MgCa2Cl6 (space group #12) was studied in r2SCAN+U+rVV10, where its energy of formation equals -2.50 eV per atom.
Nb4TlO5F (space group #123) was studied in r²SCAN, where its energy of formation equals -2.33 eV per atom.
Pt2Dy6O (space group #14) was studied in r²SCAN, where its energy of formation equals -1.41 eV per atom.
Within r²SCAN, MnW2B2 (space group #127) is found to have an energy of formation of -0.43 eV per atom.
Within r2SCAN+U, LiMnPO4 (space group Pnma) is found to have an energy of formation of -2.53 eV per atom.
Within r²SCAN, Co2Fe3 (space group #166) is found to have an energy of formation of -0.16 eV per atom.
Within r2SCAN+rVV10, YNdCl3 (space group #12) is found to have an energy of formation of -2.23 eV per atom.
Within r2SCANh, monoclinic Nb2SrO6 is found to have an energy of formation of -3.14 eV per atom.
clinokurchatovite MgCaB2O5 was studied in HSE, where its energy of formation equals -2.84 eV per atom.
Within r²SCAN, Sc2AsS (space group I41/amd) is found to have an energy of formation of -1.88 eV per atom.
V3SiC (space group #63) was studied in r²SCAN, where its energy of formation equals -0.63 eV per atom.
10H-SiC (space group #156) was studied in r²SCAN, where its energy of formation equals -0.30 eV per atom. In the lab, SiC (phase not stated) shows a formation enthalpy of -65.3 kJ/mol, or -0.338 eV/atom (298 K).
RbZnSO4Cl (space group #14) was studied in r²SCAN, where its energy of formation equals -1.78 eV per atom.
Within r²SCAN, ordered Hf0.25Zr0.75O2 (space group #1) is found to have an energy of formation of -3.74 eV per atom.
InAsSe (space group Pnma) was studied in rev-vdW-DF2, where its energy of formation equals -0.29 eV per atom.
GaAu (space group #62) was studied in r²SCAN, where its energy of formation equals -0.21 eV per atom.
V3PrBa2O11 (space group #14) was studied in r2SCAN+U, where its energy of formation equals -3.02 eV per atom.
Y4Ga4O11 (space group P1) was studied in r²SCAN, where its energy of formation equals -2.85 eV per atom.
Mn2Pt5Ga (space group Cmmm) was studied in r²SCAN, where its energy of formation equals -0.66 eV per atom.
Within B3LYP, ordered InAs0.5P0.5 (space group #115) is found to have an energy of formation of -0.38 eV per atom.
Bi2CaO5 (space group #61) was studied in r2SCAN+rVV10, where its energy of formation equals -1.73 eV per atom.
Ti3ZrN3 (space group #160) was studied in r²SCAN, where its energy of formation equals -1.67 eV per atom.
Within r²SCAN, LaCuGe2 (space group Cmcm) is found to have an energy of formation of -0.68 eV per atom.
Within r²SCAN, Zr4Zn2O (space group Fd-3m) is found to have an energy of formation of -1.05 eV per atom.
Within r²SCAN, MgSc2Th (space group #123) is found to have an energy of formation of -0.02 eV per atom.
InZr3N (space group #63) was studied in r²SCAN, where its energy of formation equals -1.06 eV per atom.
Within r²SCAN, xenotime TbPO4 is found to have an energy of formation of -3.31 eV per atom. In the lab, TbPO4 (I41/amd) shows a formation enthalpy of -1969 kJ/mol (powder, 298.15 K, oxide-melt solution calorimetry).
AlYTeO6 (space group #163) was studied in r²SCAN, where its energy of formation equals -2.60 eV per atom.
Within r²SCAN, Ag2CdSiTe4 (space group I-4) is found to have an energy of formation of -0.23 eV per atom.
Within r²SCAN, AlZr2N MAX phase is found to have an energy of formation of -1.20 eV per atom.
Within r²SCAN, Ti5O2 (space group #15) is found to have an energy of formation of -1.71 eV per atom.
Ga4Y (space group #74) was studied in r²SCAN, where its energy of formation equals -0.43 eV per atom.